Simulation summary

W2MoS5Se, two-dimensional crystal, -1% uniaxial strain along the shortest lattice vector by PBE → calculated VBM–CBM gap 1.79 eV
Y3Sc4N7 (Cm) by SevenNet-l3i5 (machine-learned potential) → average volume per atom 13.0 Å³ per atom
Ga2AlSb3 (P3m1, no. 156) by PBE → elastic stiffness constant C44 24.00 GPa
Ti2SeS (Imm2, no. 44) by PET-OMAD-S (machine-learned potential) → average volume per atom 15.4 Å³ per atom
ZrTi2GeO8 (P2), +3% uniaxial strain along [010] by rigid-ion Morse (force field) → average volume per atom 11.9 Å³ per atom
InGaSe2 (P3m1, no. 156), (0001) in-plane biaxial strain of +1.5% by HSE06@PBE → calculated lowest direct band-gap energy E_dir 0.859 eV
GdRu4Sn6 (I-42m, no. 121) by PBE+U → average volume per atom 21.6 Å³ per atom
W3MoS2Se6 (P3m1, no. 156), -2.4% uniaxial strain parallel to [11-20] by PBE+D3(BJ) → unit-cell edge length a 3.235 Å, c 25.28 Å, ρ 8.716 g/cm³, average nearest-neighbour interatomic distance 2.479 Å, shortest Mo–neighbor distance in the first coordination shell 2.507 Å, maximum first-shell bond length around molybdenum 2.526 Å
Nb3Mo3PtAl (R3, no. 146) by r²SCAN → density of states N(E) averaged over approximately EF ± 0.2 eV 1.143 states/eV per atom
BaAl2TiO6 (R32, no. 155) by PBEsol → average volume per atom 10.7 Å³ per atom
BN (F-43m, no. 216), at p = 4.5 GPa by PET-OMAD-S (machine-learned potential) → average volume per atom 5.8 Å³ per atom [experimental value: BN (F-43m) at ambient pressure: volume 5.91 Å³/atom (diffraction)]
RbSbCrO4 (R-3, no. 148) by PBE+U → unit-cell edge length a 5.410 Å, c 29.41 Å